First-principles data

Formula & Symmetry & System & measured & Theory & Remark & Result \\
\hline
hexagonal Ti$_3$Co$_2$Ir$_3$ & P-62m & -1.2% uniaxial strain along [0001] & - & DFT (r2SCAN) & without LO-TO splitting & top optical phonon 286 cm⁻¹ \\
monoclinic MgZn$_2$PBr$_3$ & Pm & on the lattice of CdZn2PBr3 & - & evGW@r2SCAN & - & theoretical band gap 4.0 eV \\
monoclinic Li$_3$H$_3$I$_2$ClBr$_3$ & Cm & - & - & DFT (r2SCAN) & - & shortest distance from Br to its first shell of neighbours 2.419 Å; longest distance from Br to its first shell of neighbours 2.763 Å \\
InAsO4 & I-4 & on the lattice of InPO4 & - & hybrid DFT (HSE06) & - & theoretical band gap 4.8 eV \\
monoclinic KAgCdS$_2$ & P2/c & - & - & DFT (r2SCAN) & - & hole mass (harmonic mean over directions) 1.045 m_e; highest zone-centre vibration of the computed cell 338.5 cm⁻¹ \\
tetragonal MgZn$_2$S$_3$ & I-4m2 & +2.25% shear strain between [001] and [110] & - & mBJ & - & theoretical smallest direct gap 3.983 eV \\
orthorhombic TaNbV$_2$Al$_2$ & Imm2 & - & - & optB86b-vdW & - & density of states within about 0.4 eV of the Fermi level 0.877 states/eV per atom \\
Hg2Zn4S5Se & R3m & +2% biaxial strain in the (0001) plane & - & hybrid DFT (HSE06) & - & theoretical smallest direct gap 1.555 eV; energy relative to the unstrained cell 6.443 meV/atom; mean in-plane stress, positive in tension 2.255 GPa \\
orthorhombic Ga$_2$BP$_3$ & Imm2 & - & - & M11-L & - & mean electron mass 0.34 electron masses \\
Al6P5As & Pmm2 & - & - & DFT-LDA & - & theoretical band gap 1.2 eV \\
rhombohedral lanthanum aluminium oxide & R-3c & - & - & DFT (PBEsol) & without LO-TO splitting & top optical phonon 752 cm⁻¹ \\
cubic Fr$_2$NaGaF$_6$ & Fm-3m & - & - & DFT (PBEsol) & - & lowest optical phonon at the zone centre (negative if imaginary) 62.37 cm⁻¹; mean electronic relative permittivity 2.506; long-wavelength refractive index (mean over directions) 1.583; birefringence (extraordinary less ordinary index) 0.000 \\
orthorhombic CoAl$_3$ & Cmcm & - & CoAl3 (phase not stated): formation enthalpy = -36.4 kcal/mol (298 K) & hybrid DFT (HSE06) & doubtful: it includes the strain energy of another functional's geometry & energy of formation -0.1 eV per atom \\
monoclinic CsK$_3$Au$_2$Bi$_2$ & Pm & - & - & DFT (r2SCAN) & - & energy of formation -0.5 eV per atom \\
rhombohedral InSb$_3$SeTe$_5$ & R3m & on the lattice of BiSb3SeTe5 & - & r2SCAN+D3(BJ) & - & theoretical band gap 0.3 eV \\
tetragonal K$_3$Zn$_2$F$_7$ & I4/mmm & +2.4% biaxial strain in the (100) plane & unstrained K3Zn2F7 (I4/mmm): volume = 14.60 Å³/atom (diffraction) & PET-MAD-S 1.6 (machine-learned potential) & - & volume 15 Å³ per atom \\
orthorhombic TiNbC$_2$ & Pmm2 & on the lattice of WNbC2 & - & DFT (PBEsol) & without LO-TO splitting & top optical phonon 578 cm⁻¹ \\
RbIBr2 & R-3m & on the lattice of CsIBr2 & - & PBEsol+D4 & without LO-TO splitting & top optical phonon 169 cm⁻¹ \\
monoclinic Sc$_5$Rh & C2/m & - & - & DFT (r2SCAN) & - & volume 22 Å³ per atom \\
monoclinic Mg$_4$S$_3$Te & Cm & - & - & vdW-DF-cx & - & mean electron mass 0.25 electron masses \\
orthorhombic ZnSc$_2$In & Pmmm & - & - & MS2 & - & energy of formation -0.5 eV per atom \\
Lu2BiSbO8 & C2 & - & - & HISS & - & theoretical smallest direct gap 3.470 eV \\
rhombohedral BeCd$_3$S$_2$Se$_2$ & R3m & - & - & SG4 & - & hole mass (harmonic mean over directions) 0.324 m_e \\
rhombohedral Ta$_2$W$_4$Mo & R-3m & +1.6% uniaxial strain along [0001] & - & DFT (r2SCAN) & - & lowest optical phonon at the zone centre (negative if imaginary) 131.3 cm⁻¹ \\